Q: What does DFT-LDA give for trigonal BiCs3As6Se12 (P-3, #147)?
A: The theoretical VBM–CBM gap is 1.42 eV.

Q: What does r2SCAN+D3(BJ) give for tetragonal CuCaSr4 (P4/mmm, #123)?
A: The theoretical VBM–CBM gap is 0.00 eV.

Task: estimate the PBE0 result for Al3PAs2 (I-4m2).
Answer: theoretical VBM–CBM gap 2.90 eV

Task: estimate the rSCAN result for orthorhombic ordered Si0.5Ge0.375Sn0.125 (Amm2, #38) (under 1 GPa pressure) (remark: doubtful: the gap is so narrow that the bands may be crossed or inverted).
Answer: theoretical VBM–CBM gap 0.10 eV

Q: What does HSE06+D3(BJ) give for rhombohedral VZrHfS6 (R3, #146)?
A: The theoretical VBM–CBM gap is 0.00 eV.

Task: estimate the PBEsol0 result for cubic GeTe (Fm-3m) (at 2 GPa) (remark: doubtful).
Answer: theoretical VBM–CBM gap 0.88 eV
Experimentally, GeTe (amorphous) at ambient pressure has an optical gap of 0.7 eV (298 K, Tauc extrapolation, optical absorption).

Task: estimate the HSE06+D3 result for trigonal ordered In0.25Ga0.75TlSe2 (P3m1, #156).
Answer: theoretical VBM–CBM gap 0.53 eV

Q: What does GGA-PBEsol give for orthorhombic Cu3Pt2Co (Pmmm, #47) ((001) in-plane biaxial strain of +1%)?
A: The theoretical VBM–CBM gap is 0.00 eV.

Q: What does HSE06+D3 give for monoclinic ordered GaTe0.625Se0.375 (Pm, #6) (ordered Pm structure with 47% unlike-atom pairs) (remark: doubtful: the cell may not be fully relaxed)?
A: The theoretical VBM–CBM gap is 1.19 eV.

Q: What does evGW0@r2SCAN give for NaHCl2 (Pnnm) (+3% uniaxial strain along [010])?
A: The theoretical VBM–CBM gap is 8.89 eV.

Task: estimate the HSE result for δ-Ni3Nb (applied [010]–[100] shear of +1.5%).
Answer: theoretical VBM–CBM gap 0.00 eV

Task: estimate the DFT-LDA result for cubic CoVSb (F-43m, #216) (moments aligned in the same direction).
Answer: theoretical VBM–CBM gap 0.00 eV

Task: estimate the r²SCAN result for Na2AgBiS4 (P2).
Answer: theoretical VBM–CBM gap 0.00 eV

Q: What does HSE give for tetragonal NbW2Ge2 (P4/mbm, #127) (fixed Hf2NbGe2 cell)?
A: The theoretical VBM–CBM gap is 0.00 eV.

Task: estimate the GGA-PBEsol result for trigonal Zn4CdMgTe6 (P3m1, #156).
Answer: theoretical VBM–CBM gap 0.93 eV

Task: estimate the r²SCAN result for tetragonal GaMnGe (P4/nmm, #129) (+2% biaxial (001) strain at constant perpendicular cell length).
Answer: theoretical VBM–CBM gap 0.00 eV

Q: What does HISS give for hexagonal SnAuCu6 (P-6m2, #187)?
A: The theoretical VBM–CBM gap is 0.00 eV.

Task: estimate the HSE result for hexagonal AlB2N3 (P-6m2, #187).
Answer: theoretical VBM–CBM gap 0.95 eV

Task: estimate the PBEsol+U result for rhombohedral MnAg2SeO6 (R3, #146) (moments aligned in the same direction).
Answer: theoretical VBM–CBM gap 0.28 eV

Task: estimate the GGA-PBEsol result for orthorhombic RuTiZrBa3O9 (Amm2, #38) (fixed Sr3ZrTiRuO9 cell).
Answer: theoretical VBM–CBM gap 0.00 eV

Q: What does LAK give for cubic InFeRuV (F-43m, #216) (remark: doubtful: so small a gap may close between the k-points)?
A: The theoretical VBM–CBM gap is 0.09 eV.

Q: What does evGW0@r2SCAN give for orthorhombic AgYBaSe3 (Cmcm, #63)?
A: The theoretical VBM–CBM gap is 2.39 eV.

Q: What does GGA-PBEsol give for trigonal In5Cu3Co2 (P3m1, #156) (under 12 GPa pressure)?
A: The theoretical VBM–CBM gap is 0.00 eV.

Q: What does HSEsol give for MnNi3Co (I4mm)?
A: The theoretical VBM–CBM gap is 0.00 eV.

Q: What does HSE give for indium monotelluride-I ((100) in-plane biaxial strain of -2.4%)?
A: The theoretical VBM–CBM gap is 0.21 eV.
Measurements on unstrained InTe (tetragonal TlSe-type, I4/mcm) find a band gap of 0.4 eV (77 K, scanning tunnelling spectroscopy).

Task: estimate the DSH result for monoclinic C4H4N6S2 (C2/c, #15) (under 4 GPa pressure).
Answer: theoretical VBM–CBM gap 5.99 eV

Task: estimate the DFT-LDA result for Ta4Fe5Ge (P4/mmm).
Answer: theoretical VBM–CBM gap 0.00 eV

Task: estimate the HSE result for tetragonal dichromium boride ((001) in-plane biaxial strain of +1%).
Answer: theoretical VBM–CBM gap 0.00 eV
Measurements on unstrained Cr2B (tetragonal, I4/mcm) find a band gap of 0 eV (metallic, no gap).

Task: estimate the r2SCAN+D3(BJ) result for N (R-3c) (at 2 GPa).
Answer: theoretical VBM–CBM gap 7.09 eV
In experiments on N2 (Pa-3), the optical gap is 8.5 eV (film, 6 K, VUV absorption).

Q: What does AM05 give for tetragonal GaZnTiZr (I-4m2, #119) ((001) in-plane biaxial strain of -2.4%)?
A: The theoretical VBM–CBM gap is 0.00 eV.

Q: What does HSE give for NdAlSi2 (P-3m1)?
A: The theoretical VBM–CBM gap is 0.00 eV.

Q: What does HSE give for orthorhombic CdAg2GeS2Se2 (Fmm2, #42)?
A: The theoretical VBM–CBM gap is 1.18 eV.